Calculated properties

compound & symmetry & case & method & remark & result & measured \\
\hline
HfCuAl₂ & P4/mmm & neutral Cu vacancy defect (v_Cu), 32-atom cell & r²SCAN & - & mean outward shift of the defect site's first shell of neighbours 0.013 Å; largest shift of a host atom 0.040 Å & - \\
CaPb₂Te₃ & - & (010)-oriented slab, about 10 Å thick, with Ba for the outermost Ca & WC & - & electron affinity 3.14 eV & - \\
AsP & P2₁/m & 2D form, 2 layers & r2SCAN+D4 & - & cleavage energy 0.25 J/m2 & - \\
CoPtGe₂ & P2₁/m & neutral Ge vacancy defect (v_Ge) (6-fold site), 32-atom cell, from the pure elements & GGA-PBEsol & - & defect formation energy 3.18 eV & - \\
Cs₂GeF₂BrCl₃ & Fmm2 & - & GGA-PBEsol & - & theoretical band gap 2.54 eV & - \\
CaTiGeO₅ & C2/c & Ta dopant on a Ti site (Ta_Ti), 1 in 4 & r²SCAN & - & net spin moment of the cell 1 μB; largest spin moment on one atom 0.368 μB & - \\
Zn₂GeSiAs₄ & P1 & - & AM05 & doubtful: it includes the strain energy of another functional's geometry & energy of formation -0.05 eV/atom & - \\
rhombohedral BiI₃ & - & - & PET-OMAD-S+D3(BJ) (machine-learned potential) & - & bulk modulus 17 GPa & bulk modulus = 14 GPa (trigonal layered R-3, synchrotron XRD in diamond anvil cell) \\
SrHOBr & P6₃mc & (112̄0)-oriented surface, 8.3 Å film & HSE & - & electron affinity 1.56 eV & - \\
YSc₃Al₂N₆ & Cm & O dopant on a N site (O_N) (next to 1 Al and 5 Sc), 4.17% O & r²SCAN & - & lattice constant a 16.22 Å; lattice constant b 3.118 Å; lattice constant c 5.478 Å; mean distance from the doped site to its 6 nearest neighbours 2.280 Å; change in volume per atom -0.086 % & - \\
CaSb2S4 & P1 & neutral S vacancy (site 5 of 8), 28-atom cell, from the pure elements & vdW-DF2 & - & defect formation energy 1.19 eV & - \\
LaIrAl & P6̄2m & (101̄0)-oriented surface, 18.3 Å film & vdW-DF-C09 & doubtful: it includes the strain energy of another functional's geometry & surface energy 1.60 J/m2 & - \\
Zr₂PdSe₆ & C2/m & - & r²SCAN & - & lattice constant a 10.43 Å; lattice constant b 3.738 Å; lattice constant c 10.70 Å; density 6.416 g/cm³; mean distance to the nearest neighbour 2.539 Å; β of the conventional cell 108.8 ° & - \\
NiCu₂ & P3̄m1 & (101̄0)-oriented surface, 10.8 Å film & HSE12s & - & theoretical band gap 0.00 eV & - \\
TlAg3Al2F10 & Pmm2 & - & vdW-DF3-opt1 & - & mean electron mass 0.82 m_e & - \\
Si₄As₃NO₂ & P1 & - & HSE06+BSE & - & median energy of the optical transitions 4.929 eV & - \\
Ni₄Zn₃Ge & I4/mmm & (100)-oriented surface, 7.7 Å film & HSE & - & work function 4.49 eV & - \\
La₄InCl₅ & C2/m & - & TM & - & density of states within about 0.4 eV of the Fermi level 0.535 states/eV per atom & - \\
MoIrAl & Imma & - & PET-OMat-S (machine-learned potential) & without LO-TO splitting & top optical phonon 376 cm-1 & - \\
Pt₂AuAg₈ & C2/m & (001)-oriented surface, 6.1 Å film & r²SCAN & - & theoretical band gap 0.00 eV & - \\
RuBiPb & Fdd2 & - & SOGGA & doubtful: the cell and its end members may not have kept one structure & energy of mixing from RuBi2 and RuPb2 in the Pnnm structure 44.93 meV/atom & - \\
CoNiCuAl₃ & P4mm & (110)-oriented surface, 6.1 Å film & r²SCAN & - & net moment 0.13 μB/atom & - \\
CaZn₃Ge₂ & C2/m & (100)-oriented surface, 7.2 Å film & PET-MAD-S 1.6 (machine-learned potential) & - & surface energy 0.87 J/m2 & - \\
Fr₂PtH₂ & I4/mmm & (100)-oriented surface, 4.4 Å film & HSE & - & theoretical smallest direct gap 2.292 eV & - \\